We ran r²SCAN on ordered Pt₂Ge₀.₂₅Si₀.₇₅ (C2/m) and found that its formation energy is -0.7 eV/atom.
We ran SevenNet-l3i5 (machine-learned potential) on ordered Hf₀.₅Ti₀.₅O₂ (P2/c) and found that its formation energy is -3.3 eV/atom. Measurements on HfTiO4 (orthorhombic alpha-PbO2 type, disordered, Pbcn) find a formation enthalpy of -2034 kJ/mol, or -3.513 eV/atom (powder, 298 K, oxide-melt solution calorimetry with tabulated oxide enthalpies).
We ran PBE on YLuO₃ (R32) and found that its formation energy is -3.5 eV/atom.
We ran SevenNet-0 (machine-learned potential) on CdHgGa₂Al₂Te₈ (C2) and found that its formation energy is -0.4 eV/atom.
When a 2D sheet of ordered SnS₀.₅Se₁.₅ (Pc) (1 layer) is calculated with optB88-vdW (remark: doubtful: it includes the strain energy of another functional's geometry), the formation energy is -0.3 eV/atom.
When Ba₂CaHfZr₂O₉ (Amm2) is calculated with PBE, the formation energy is -3.3 eV/atom.
We ran MACE-MPA-0+D3(BJ) (machine-learned potential) on SrPbTi2O6 (P4mm) and found that its formation energy is -3.0 eV/atom.
When Hf₂CoPt₃Si₄ (Cm) is calculated with r²SCAN (remark: doubtful: it includes the strain energy of another functional's geometry), the formation energy is -0.8 eV/atom.
When PdTe₂ (Pa3̄) is calculated with LDA, the formation energy is -0.3 eV/atom. Experiment gives PdTe2 (P-3m1) a formation enthalpy of -75.75 kJ/mol, or -0.2617 eV/atom (298.15 K, solution calorimetry).
When Ge₂Bi₂S₂Te₃ (Cm) is calculated with SevenNet-0 (machine-learned potential), the formation energy is -0.2 eV/atom.
When Ti₂TaRu₃ (Cmmm) is calculated with PET-OMAD-S (machine-learned potential), the formation energy is -0.6 eV/atom.
When MnP-type ZrTe is calculated with PBE, the formation energy is -0.9 eV/atom.
We ran r2SCAN+rVV10 on scheelite-type YVO₄ (remark: doubtful: it includes the strain energy of another functional's geometry) and found that its formation energy is -3.3 eV/atom.
We ran PBE on InGaB₆Sb₈ (Amm2) and found that its formation energy is 0.4 eV/atom.
When Al₆As₂PSb₃ (P31m) is calculated with SCAN, the formation energy is -0.4 eV/atom.
We ran PBE on Nb₃B₂ (P4/mbm) and found that its formation energy is -0.7 eV/atom.